monoclinic GaInO3 (space group C2/m), at a pressure of 4 GPa by DFT-PBEsol (remark: doubtful) → reciprocal of the direction-averaged inverse hole effective mass 2.336 m_0
monoclinic Cd4SSe2Te (space group Cm), uniaxial strain ∥ [010]: -1% by DFT-PBE → reciprocal of the direction-averaged inverse hole effective mass 0.150 m_0, E_strain 0.461 meV/atom, uniaxial stress (+ tensile, − compressive) -0.444 GPa
rhombohedral GaInO4Zn (space group R3m) by DFT-PBEsol (remark: doubtful) → reciprocal of the direction-averaged inverse hole effective mass 1.019 m_0
SnGeSb4Te8, sheet, +2% uniaxial strain along a shortest lattice vector by DFT-PBEsol → reciprocal of the direction-averaged inverse hole effective mass 0.370 m_0, E_strain 2.198 meV/atom, σ2D (uniaxial, tensile positive) 1.583 N/m
monoclinic Bi2Ge2S5 (space group Cm) by DFT (r2SCAN) → reciprocal of the direction-averaged inverse hole effective mass 0.605 m_0
monoclinic Cd4SSeTe2 (space group Pm), at a pressure of 2 GPa by DFT-PBE → reciprocal of the direction-averaged inverse hole effective mass 0.448 m_0
tetragonal LuS4V (space group I4_1/amd), uniaxial strain ∥ [110]: -1% by DFT (r2SCAN) → reciprocal of the direction-averaged inverse hole effective mass 1.135 m_0, E_strain 0.267 meV/atom, uniaxial stress (+ tensile, − compressive) -0.305 GPa
PbSnO2 (space group P4mm), +1.5% uniaxial strain along [110] by DFT (r2SCAN) (remark: doubtful) → reciprocal of the direction-averaged inverse hole effective mass 1.581 m_0
CdGa2O4 (space group Cc) by DFT-PBE → reciprocal of the direction-averaged inverse hole effective mass 0.865 m_0
tetragonal zinc tantalate (space group P4_2/mnm) by DFT-PBE → reciprocal of the direction-averaged inverse hole effective mass 1.984 m_0
monoclinic MgO8W2Zn (space group P2) by DFT (r2SCAN) → reciprocal of the direction-averaged inverse hole effective mass 2.368 m_0
monoclinic Cd3Se4Zn (space group P2_1), uniaxially strained by +1.5% along [001], zero transverse strain by DFT (r2SCAN) → reciprocal of the direction-averaged inverse hole effective mass 0.264 m_0, E_strain 1.206 meV/atom, uniaxial stress (+ tensile, − compressive) 1.167 GPa
BaCu2SnSe4 (space group Ama2), -3% biaxial strain in the (001) plane by DFT-PBE (remark: doubtful) → reciprocal of the direction-averaged inverse hole effective mass 1.166 m_0
β-quartz silica, uniaxial strain ∥ [1-100]: +0.75% by DFT (LDA) (remark: doubtful) → reciprocal of the direction-averaged inverse hole effective mass 2.411 m_0
trigonal AgCl2Na (space group P-3m1), -0.75% equibiaxial strain in (0001) by DFT-PBE → reciprocal of the direction-averaged inverse hole effective mass 1.366 m_0
GeSe8SiSn2, ultrathin sheet, +4.8% equibiaxial in-plane strain by DFT-PBE (remark: doubtful: the gap is so narrow that the bands may be inverted) → reciprocal of the direction-averaged inverse hole effective mass 0.551 m_0
tetragonal CuO6Pb2Te (space group I4/m) by DFT-PBEsol (remark: doubtful: the gap is so narrow that the bands may be inverted) → reciprocal of the direction-averaged inverse hole effective mass 1.107 m_0
10H-SiC (space group P3m1), +2% uniaxial strain along [0001] by DFT-PBEsol → reciprocal of the direction-averaged inverse hole effective mass 0.702 m_0, E_strain 6.559 meV/atom, uniaxial stress (+ tensile, − compressive) 10.32 GPa; vs expt.: unstrained SiC (4H, P63mc): hole mass 1 m_e (300 K)
cubic Cd2CsF6Rb (space group Fm-3m), uniaxial strain ∥ [111]: -1% by RPBE (remark: doubtful) → reciprocal of the direction-averaged inverse hole effective mass 1.006 m_0
monoclinic Cd5SSe5Zn (space group Cm), uniaxial strain ∥ [010]: -1.2% by DFT-PBE → reciprocal of the direction-averaged inverse hole effective mass 0.177 m_0, E_strain 0.696 meV/atom, uniaxial stress (+ tensile, − compressive) -0.569 GPa
hexagonal CFKO3Sr (space group P-6m2), -1% equibiaxial strain in (0001) by GLLB-SC (remark: doubtful) → reciprocal of the direction-averaged inverse hole effective mass 2.783 m_0
monoclinic Ga6SSe3Te2 (space group Cm) by r²SCAN+rVV10 → reciprocal of the direction-averaged inverse hole effective mass 0.339 m_0
orthorhombic Ba3HfO9Ti2 (space group Amm2) by DFT (LDA) (remark: doubtful) → reciprocal of the direction-averaged inverse hole effective mass 1.394 m_0
orthorhombic Br2F2Sn (space group Cmmm) by r²SCAN+D3(BJ) (remark: doubtful) → reciprocal of the direction-averaged inverse hole effective mass 3.304 m_0
YNbO4 (space group P-4m2), at 15 GPa by SCAN (remark: doubtful) → reciprocal of the direction-averaged inverse hole effective mass 1.332 m_0
Ba2SnZrO6 (space group P4/mmm) by DFT-PBE (remark: doubtful) → reciprocal of the direction-averaged inverse hole effective mass 1.121 m_0
trigonal Cd2HgS4Zn (space group P3m1), -1.6% equibiaxial strain in (0001) by DFT-PBE → reciprocal of the direction-averaged inverse hole effective mass 0.280 m_0, E_strain 3.947 meV/atom, average in-plane stress (σxx + σyy)/2 (tensile > 0) -1.513 GPa
orthorhombic AlAsIn2P2 (space group Imm2) by DFT-PBE → reciprocal of the direction-averaged inverse hole effective mass 0.186 m_0
3R-molybdenum disulfide (space group R3m), uniaxial strain ∥ [11-20]: +2.4% by DFT (LDA) → reciprocal of the direction-averaged inverse hole effective mass 0.627 m_0, E_strain 6.519 meV/atom, uniaxial stress (+ tensile, − compressive) 5.042 GPa; vs expt.: unstrained MoS2 (2H, P63/mmc): hole mass 0.8 m_e (in the basal plane, 20 K, ARPES)
monoclinic Al4GaN6Y (space group Cm), +1.5% equibiaxial strain in (100) by GLLB-SC → reciprocal of the direction-averaged inverse hole effective mass 1.239 m_0
rhombohedral I4PbSn (space group R-3m), +1.5% equibiaxial strain in (0001) by rev-vdW-DF2 → reciprocal of the direction-averaged inverse hole effective mass 0.896 m_0, E_strain 1.531 meV/atom, average in-plane stress (σxx + σyy)/2 (tensile > 0) 0.386 GPa
trigonal Au3CsO2 (space group P-3m1) by DFT-PBEsol → reciprocal of the direction-averaged inverse hole effective mass 0.468 m_0, arithmetic mean of the Voigt and Reuss shear moduli 4.03 GPa, aggregate Young's modulus Y (VRH) 10.90 GPa, c11 27.78 GPa, c12 15.41 GPa